DFT results

We ran PBEsol on SnInO$_3$Br (Pmmm, no. 47) (+2.4% biaxial strain in (001), no Poisson relaxation) and found that its avg. in-plane stress (+ = tension) is 6.364 GPa.
We ran r2SCAN on Sn$_3$Sr$_2$Ba$_2$Si$_5$ (Cm, no. 8) (-3% biaxial strain in (001), no Poisson relaxation) (remark: doubtful) and found that its energy difference ΔE with respect to the unstrained lattice is 23.05 meV per atom.
When Sr2ZrRuO6 (I4/m) (+3.6% uniaxial strain along [100]) is calculated with PBEsol, the c-axis length is 8.030 angstrom, the ρ is 5.928 g/cm³, the mean nearest-neighbour distance is 2.111 angstrom, the smallest first-neighbour distance of ruthenium is 1.964 angstrom, the distance from ruthenium to the furthest atom in its first coordination sphere is 1.989 angstrom and the mean lateral strain ε$_{lat}$ is -1.011 %.
When L10 PdFe (at 1.5 gigapascals) is calculated with LDA, the density of states N(E) averaged over approximately E$_F$ ± 0.2 eV is 0.654 states/eV per atom, the mean carrier speed at the Fermi energy is 4.689 10⁵ m/s, the spin polarisation near the Fermi level is -55.44 % and the maximum atom-resolved spin moment is 2.806 μ_B. Experiment gives PdFe (P4/mmm) at ambient pressure an ordered moment of 3.01 μB (for Fe, extrapolated from room temperature to 0 K, by neutron diffraction).